DFT results

LDA gives MoHfS4 (P-6m2) an elastic stiffness c33 of 64.69 GPa, an elastic stiffness c44 of 11.12 GPa and a Poisson's ratio from the Hill-averaged bulk and shear moduli of 0.294.
SevenNet-l3i5 (machine-learned potential) predicts that tetragonal Co3Pt2Pd (P4/mmm) (+1.6% [110] uniaxial strain) has a uniaxial stress (+ tensile, − compressive) of 1.992 GPa.
LDA gives hexagonal CuMg4As3 (P-6m2) a DOS within ~0.2 eV of EF of 0.187 states/eV per atom.
PBEsol gives SrCuPt (Imma) a mean atomic volume of 18.6 A^3/atom.
revTPSS gives monoclinic InAlN2 (Cm) (biaxially strained by +1.6% in the (001) plane) a harmonic average of the effective mass of holes over crystal directions of 0.428 m0.
PBEsol predicts that rhombohedral Cu2InAlO4 (R-3m) has an effective mass of electrons of 0.53 m0.
r2SCAN gives rhombohedral B2AsSb (R3m) (+2% strain along [0001], no Poisson relaxation) a computed bandgap of 0.75 eV.
rSCAN predicts that trigonal MgBe2P2 (P-3m1) has an elastic stiffness c33 of 192.8 GPa, an elastic stiffness c44 of 45.50 GPa, a Poisson's ratio from the Hill-averaged bulk and shear moduli of 0.221, a speed of sound (longitudinal, polycrystalline) of 8.614 km/s, a transverse sound velocity vt of the polycrystalline aggregate of 5.156 km/s and a Debye temperature ΘD from the average sound velocity of 702.0 K.
PET-MAD-S 1.6 (machine-learned potential) predicts that beta-tritin tetranitride (P63/m) has a Hill shear modulus of 33.55 GPa, a Young's modulus E in the Hill approximation of 91.79 GPa, an elastic stiffness c11 of 149.9 GPa, an elastic stiffness c12 of 106.5 GPa, an elastic stiffness c13 of 71.02 GPa and an elastic stiffness c33 of 257.4 GPa. Measurements on Sn3N4 (γ, spinel, Fd-3m) find a shear modulus of 64 GPa (nanoindentation).
r2SCAN gives orthorhombic TaNb4N5 (Amm2) (biaxially strained by +2.25% in the (001) plane) a maximum distance from N to its first-shell neighbors of 2.277 angstrom and a relative change in the (001) interplanar spacing of -1.175 %.
PBEsol gives cubic rubidium trifluorozincate (biaxially strained by +1% in the (110) plane) (remark: without LO-TO splitting) a top zone-centre optical mode of 374 cm⁻¹.
EAM (force field) gives Ni5CuAl6 (Cmmm) a Hill shear modulus of 20.31 GPa, a Young's modulus E in the Hill approximation of 56.12 GPa, a Poisson's ratio from the Hill-averaged bulk and shear moduli of 0.382, a speed of sound (longitudinal, polycrystalline) of 4.452 km/s, a transverse sound velocity vt of the polycrystalline aggregate of 1.946 km/s and a Debye temperature ΘD from the average sound velocity of 275.5 K.
PET-OMAD-S (machine-learned potential) gives trigonal MgCd5Se3Te3 (P3m1) (-1% [0001] uniaxial strain) a mean atomic volume of 30.8 A^3/atom.
PBEsol predicts that CoFe (Pm-3m) (+1% uniaxial strain along [111]) has a net spin moment of 2.22 μB per atom. Experiment gives unstrained Fe0.5Co0.5 (Pm-3m) a saturation moment per atom of 2.42 μB (magnetization).
revTPSS predicts that CdPb (P-6m2) has a DOS within ~0.2 eV of EF of 0.451 states/eV per atom.
LDA gives hexagonal Co6TiSiGe5 (P6mm) (+1.5% strain along [0001], no Poisson relaxation) a computed bandgap of 0.00 eV.
r2SCAN gives a sheet of SnPtS2Se2 (+0.5% uniaxial strain in its plane, at right angles to a shortest lattice vector) a transverse in-plane strain ε_trans of -0.100 %.
PBE gives trigonal HfZr3N4 (P-3m1) (at p = 12 GPa) a DOS within ~0.4 eV of EF of 0.249 states/eV per atom.
LDA predicts that hexagonal TiCoSi (P-62m) (+1.5% strain along [0001], no Poisson relaxation) has a DOS within ~0.2 eV of EF of 0.714 states/eV per atom.
MACE-MPA-0 (machine-learned potential) predicts that trigonal KTlI2 (P-3m1) has an elastic stiffness c44 of 7.85 GPa, a Poisson's ratio from the Hill-averaged bulk and shear moduli of 0.276, a speed of sound (longitudinal, polycrystalline) of 2.071 km/s, a transverse sound velocity vt of the polycrystalline aggregate of 1.153 km/s and a Debye temperature ΘD from the average sound velocity of 106.4 K.
PBE predicts that orthorhombic La2Co3Al9 (Cmcm) has a formation energy from the elements of -0.49 eV per atom.
PBE gives rhombohedral ScAlGa2N4 (R3m) an effective mass of electrons of 0.37 m0.
PBE gives tetragonal CdPbS2 (P-4m2) (constrained to the CdHgS2 lattice) (remark: without LO-TO splitting) a top zone-centre optical mode of 299 cm⁻¹.
SevenNet-l3i5+D3(BJ) (machine-learned potential) predicts that cubic Mg3ZnO4 (Pm-3m) has a formation energy from the elements of -2.47 eV per atom.
LDA+SOC predicts that cubic Na3Hg (Fm-3m) has a DOS within ~0.2 eV of EF of 0.405 states/eV per atom and an average Fermi velocity of 7.724 10⁵ m/s.
PBE predicts that a 2D sheet of germanium(II) sulfide (constrained to the GeSe lattice) has a lowest Γ-point phonon frequency excluding acoustic modes (imaginary reported as negative) of 79.31 cm⁻¹.
r2SCAN gives Ta3V3GaGe (R3) (remark: doubtful: it includes the strain energy of another functional's geometry) a formation energy from the elements of -0.19 eV per atom.
PBE predicts that trigonal Al2PAs (P3m1) (applied [1-100]–[0001] shear of +2.4%) (remark: doubtful) has an effective mass of electrons of 0.32 m0.
PET-OMAD-S (machine-learned potential) gives zincblende aluminium nitride ((111) biaxial strain, ε∥ = +2%, ε⊥ = 0) a strain-induced change in total energy of 12.61 meV/atom and a mean in-plane stress (negative in compression) of 9.175 GPa.
PBE predicts that hexagonal WVN2 (P63/mmc) (+3.6% [11-20] uniaxial strain) has an a-axis length of 2.809 angstrom, a c lattice constant of 11.08 angstrom, a mass density of 11.30 g/cm^3, a mean nearest-neighbour (NN) spacing of 2.100 angstrom, a shortest bond length from N to its first coordination sphere of 2.070 angstrom and a maximum distance from N to its first-shell neighbors of 2.205 angstrom.
PBEsol gives trigonal Zn2SSe (P3m1) (biaxially strained by +2.25% in the (0001) plane) a mean atomic volume of 21.4 A^3/atom.
PBEsol gives HgMg2SeTe2 (P3m1) (+2.4% biaxial strain in the (0001) plane, other dimensions held) (remark: without LO-TO splitting) a top zone-centre optical mode of 273 cm⁻¹.